Computed values

| Formula | Symmetry | System | Functional | Remark | Result | lab value |
|---|---|---|---|---|---|---|
| LuAgTe₂ | R-3m | - | PBEsol | - | harmonic mean of the directional hole effective masses 0.189 m₀ | - |
| Sn2LaTaO6 | R-3 | - | HSE06 | - | threshold energy for strong absorption (10 per micrometer) 3.885 eV; R(589 nm) 15.37 %; index of refraction n for 589 nm light 2.289; absorption index k at 589 nm 0.000; index of refraction n for 193 nm light 2.580; absorption index k at 193 nm 1.213 | - |
| Au₄Cr | I4/m | FM configuration | OFR2 | - | net spin moment 0.77 Bohr magnetons per atom | - |
| C₄H₉N₇ | P2₁/m | under 4 GPa | r²SCAN+D3(BJ) | - | a 6.656 Å; lattice constant b 6.008 Å; unit-cell edge length c 7.481 Å; mass per unit volume 1.726 g/cm³; average nearest-neighbor distance 1.129 Å; shortest H nearest-neighbour distance 1.016 Å | C4H9N7 (P21/m): a = 7.004, b = 7.018, c = 7.719 Å (single crystal, 273.15 K, single-crystal X-ray diffraction, on the paper's own axes) |
| ScCs₂Br₅ | P4/mmm | - | HSE12s | - | calculated minimum direct band gap 4.415 eV | - |
| NaCdF3 | R3c | -2% uniaxial strain along [11-20] | HSE06 | - | volume per atom 14.6 Å³ per atom | - |
| Hg₅Cu₄Mn | P4/mmm | (001) in-plane biaxial strain of +2.4%, no out-of-plane cell relaxation | r2SCAN | - | net spin moment 0.42 Bohr magnetons per atom | - |
| C2H6Cd | P21/c | - | HSE06+D3 | - | calculated VBM–CBM gap 4.84 eV | - |
| Zn₅RuSc | P4/mmm | in the ScRuAl₅ lattice | r2SCAN | - | average nearest-neighbor distance 2.621 Å; average distance from the Zn site to its first coordination shell 2.854 Å | - |
| ordered Hf₀.₅Zr₀.₅S₂ | P-3m1 | - | rVV10 | - | harmonic mean of the directional hole effective masses 0.706 m₀ | - |
| Rh₇Au | Fm-3m | - | HSE06 | - | volume per atom 14.0 Å³ per atom | - |
| BiBa₄I₅ | Immm | - | evGW@r²SCAN | doubtful: the differences between the cells may be largely numerical noise or rounding | calculated VBM–CBM gap 2.78 eV | - |
| Au₂Li₇ | P-31m | - | rMS-RPBEl | - | density of states N(E) averaged over approximately E_F ± 0.2 eV 0.323 states/eV per atom | - |
| C₁₂H₁₁Cl₃CoN₆ | P-1 | under 1 GPa | OFR2 | - | maximum site-projected spin moment 2.465 μB | - |
| VNbBr₆ | Fm-3m | under 1 GPa | PET-OMat-S (machine-learned potential) | - | volume per atom 34.2 Å³ per atom | - |
| C3H20N4O10 | Fmm2 | at 1 GPa | rVV10 | - | lowest zone-center optical phonon frequency (negative if imaginary) 66.35 cm^-1 | - |
| Ag2AsPO6 | C2/m | - | MS0 | - | calculated minimum direct band gap 1.626 eV | - |
| Al₄CuCo₂Rh | R-3m | - | OFR2 | - | density of states N(E) averaged over approximately E_F ± 0.2 eV 0.611 states/eV per atom | - |
| AuY₃ | Cmcm | - | r2SCAN | - | E_form -0.50 eV atom⁻¹ | - |
| A15 V3Si | Pm-3n | - | MS-B86bl | - | density of states N(E) averaged over approximately E_F ± 0.2 eV 1.496 states/eV per atom | - |
| ZnFeMnMo | F-43m | (001) in-plane biaxial strain of -4.5%, no out-of-plane cell relaxation | PBEsol | - | net spin moment 0.20 Bohr magnetons per atom | - |
| In2SnO | P63/mmc | - | r2SCAN | - | mass per unit volume 7.352 g/cm³; average nearest-neighbor distance 2.651 Å; a 3.290 Å; unit-cell edge length c 17.55 Å; average O-site bond length (6 nearest neighbors) 2.437 Å | - |
| ordered Sn₂Ge₀.₅Si₀.₅C | Pm | - | r2SCAN | - | a 6.442 Å; lattice constant b 3.932 Å; unit-cell edge length c 7.109 Å; mass per unit volume 5.530 g/cm³; average nearest-neighbor distance 2.138 Å; angle between the a and c axes of the conventional cell 90.84 ° | - |
| Cs2NaCoC6N6 | Fm-3m | - | WC | - | calculated minimum direct band gap 4.336 eV | - |
| CuAgSr₂S₂F₂ | P-4m2 | - | HSE06 | - | threshold energy for strong absorption (10 per micrometer) 4.221 eV; R(589 nm) 14.39 %; index of refraction n for 589 nm light 2.223; absorption index k at 589 nm 0.000; index of refraction n for 193 nm light 2.247; absorption index k at 193 nm 1.078 | - |
| Pb₃Si₃N₈ | P-6 | (0001) in-plane biaxial strain of +1.6%, no out-of-plane cell relaxation | HSE06 | - | calculated minimum direct band gap 1.115 eV; strain energy per atom 5.582 meV atom⁻¹; mean in-plane normal stress in the tension-positive convention 4.232 GPa | - |
| CO₂ | P4₂/mnm | under 2 GPa | HISS | - | calculated minimum direct band gap 10.10 eV; harmonic mean of the directional hole effective masses 2.388 m₀ | - |
| tetragonal MnKF₃ | I4/mcm | -1.5% [001] uniaxial strain | PET-OMat-S+D3(BJ) (machine-learned potential) | not the ground state | volume per atom 15.0 Å³ per atom | unstrained MnKF3 (Pm-3m): volume = 14.65 Å³/atom (293 K, diffraction) |
| SnAu₂S₂Se | Cmc2₁ | - | PBEsol | - | harmonic mean of the directional hole effective masses 0.996 m₀; Hill shear modulus 6.86 GPa; Young's modulus (Voigt–Reuss–Hill average) 17.91 GPa; Voigt-Reuss-Hill Poisson ratio ν_VRH 0.306; polycrystalline longitudinal elastic wave velocity v_l 1.862 km/s | - |
| Bi₄Hf₅ | I4/m | - | SCAN | - | density of states N(E) averaged over approximately E_F ± 0.2 eV 0.969 states/eV per atom | - |
| Cu₅AuAg₂ | Amm2 | under 15 GPa | PET-OMat-S (machine-learned potential) | - | volume per atom 12.8 Å³ per atom | - |
| Nb₄Pb₂Ba₃O₁₅ | P3m1 | - | r2SCAN | - | volume per atom 14.1 Å³ per atom | - |